Within PBEsol, Co3AgAl4 [#123] (at a pressure of 1.5 GPa) is found to have a density of states within about 0.2 eV of the Fermi level of 0.489 states/eV per atom.
Within r2SCAN+rVV10, ScMn2In4 [#139] is found to have a density of states within about 0.2 eV of the Fermi level of 0.601 states/eV per atom, a spin polarisation near the Fermi level of -20.05 % and a largest spin moment on one atom of 3.853 μB.
Within WC, Pd2MnGa [#225] (in the Co2MnGa lattice) is found to have a density of states within about 0.2 eV of the Fermi level of 0.497 states/eV per atom, a mean Fermi velocity of 5.204 10⁵ m/s, a spin polarisation near the Fermi level of -29.57 % and a largest spin moment on one atom of 3.264 μB.
Li3Ag2Cu [#38] (-3% biaxial strain parallel to (001)) was studied in r2SCAN+rVV10, where its density of states within about 0.2 eV of the Fermi level equals 0.305 states/eV per atom and its mean in-plane stress, positive in tension equals -2.790 GPa.
Pb3Te4 [#166] was studied in TM, where its density of states within about 0.2 eV of the Fermi level equals 0.687 states/eV per atom.
Lu3Bi3Al2N [#42] was studied in PBEsol, where its density of states within about 0.2 eV of the Fermi level equals 0.372 states/eV per atom.
Within r2SCAN+D3(BJ), NbCdI4 [#12] (shear strain of +2.25% between the [001] and [010] directions) is found to have a density of states within about 0.2 eV of the Fermi level of 0.759 states/eV per atom, an energy relative to the unstrained cell of 1.019 meV/atom and a shear stress of 0.431 GPa.
Ta2W2Cu [#139] was studied in r2SCAN, where its density of states within about 0.2 eV of the Fermi level equals 0.613 states/eV per atom, its shear modulus (Hill average) equals 81.04 GPa, its Young's modulus (Hill average) equals 218.6 GPa, its elastic constant C11 equals 338.9 GPa, its elastic constant C12 equals 220.9 GPa and its elastic constant C13 equals 190.1 GPa.
CaLaGaSn [Amm2] was studied in r2SCAN, where its density of states within about 0.2 eV of the Fermi level equals 0.448 states/eV per atom, its mean Fermi velocity equals 3.302 10⁵ m/s, its shear modulus (Hill average) equals 31.18 GPa, its Young's modulus (Hill average) equals 77.60 GPa, its Poisson's ratio (Hill average) equals 0.244 and its longitudinal speed of sound in a polycrystal equals 4.217 km/s.
Within LDA, HfFePd6 [P4/mmm] (-2.4% biaxial strain in the (001) plane) is found to have a density of states within about 0.2 eV of the Fermi level of 0.530 states/eV per atom, a spin polarisation near the Fermi level of -27.76 %, a largest spin moment on one atom of 3.294 μB, a magnetocrystalline anisotropy (positive for an easy axis) of 0.013 meV/atom, a magnetocrystalline anisotropy per volume (positive for an easy axis) of 0.148 MJ/m³ and an orbital moment of the most magnetic element of 0.086 μB.
MgSnBi2 [#123] (in the CdSnBi2 lattice) was studied in r2SCAN (remark: doubtful), where its density of states within about 0.2 eV of the Fermi level equals 0.497 states/eV per atom and its mean Fermi velocity equals 7.844 10⁵ m/s.
Ta2ReS6 [#8] was studied in r2SCAN+D3(BJ), where its density of states within about 0.2 eV of the Fermi level equals 0.355 states/eV per atom, its shear modulus (Hill average) equals 38.01 GPa, its Young's modulus (Hill average) equals 93.60 GPa and its Poisson's ratio (Hill average) equals 0.231.
V2AlO6 [#12] was studied in r2SCAN (remark: doubtful: the average over energy may be far from the value at the Fermi level itself, and can even change the other way), where its density of states within about 0.2 eV of the Fermi level equals 0.272 states/eV per atom.
Experimentally, PuSb (Fm-3m) has an ordered moment of 0.75 μB (single crystal, for Pu, neutron diffraction). Within PBEsol+SOC, PuSb [Fm-3m] is found to have a density of states within about 0.2 eV of the Fermi level of 3.457 states/eV per atom, a largest spin moment on one atom of 4.619 μB and a largest orbital moment on one atom, in size of 2.996 μB.
CrNi6Si [#123] was studied in MS0, where its density of states within about 0.2 eV of the Fermi level equals 0.864 states/eV per atom, its spin polarisation near the Fermi level equals 1.80 % and its largest spin moment on one atom equals 2.373 μB.
HfV2C2 [#71] (in the TiV2C2 lattice) was studied in r2SCAN, where its density of states within about 0.2 eV of the Fermi level equals 0.335 states/eV per atom.